First-principles data

formula, symmetry, case, theory, remark, highest optical phonon frequency at Γ [cm^-1], expt.
ScAlO3 (scandium aluminate), R32, -, r2SCAN, without LO-TO splitting, 695, -
tetragonal barium titanate, -, (110) in-plane biaxial strain of +1%, rigid-ion Morse (force field), without LO-TO splitting, 641, "unstrained BaTiO3 (P4mm): highest zone-centre phonon = 515 cm⁻¹ (single crystal, Raman)"
Ti3Bi, P63/mmc, -, PBEsol, "doubtful: differences from other cells or methods may come from unequal k-meshes, smearings or other settings; without LO-TO splitting", 253, -
zinc aluminate spinel, -, +3% biaxial (001) strain at constant perpendicular cell length, PBE, without LO-TO splitting, 685, "unstrained ZnAl2O4 (Fd-3m): highest zone-centre phonon = 758 cm⁻¹ (single crystal, Raman)"
ScAlN2, P3m1, -, PBE, without LO-TO splitting, 657, -
BAlAsSb, Pmm2, -, PBE, without LO-TO splitting, 545, -
ZnSiN2, R3m, -1.6% biaxial strain in the (0001) plane, PET-MAD-S 1.6 (machine-learned potential), without LO-TO splitting, 1034, -
alpha-CsCl, Pm-3m, -1% biaxial strain in the (111) plane, PBEsol, without LO-TO splitting, 100, "CsCl (Pm-3m): highest zone-centre phonon = 101 cm⁻¹ (film, far-infrared transmission)"
Al2AsP, P-4m2, -, PBE, without LO-TO splitting, 403, -
CsGeBrI2, P4/mmm, -, PBEsol, without LO-TO splitting, 66, -
InBN2, R3m, -, PET-MAD-S 1.6 (machine-learned potential), without LO-TO splitting, 1166, -
CuAu-ordered Ga2PAs, P-4m2, -1% biaxial strain in the (100) plane, PBE, without LO-TO splitting, 340, -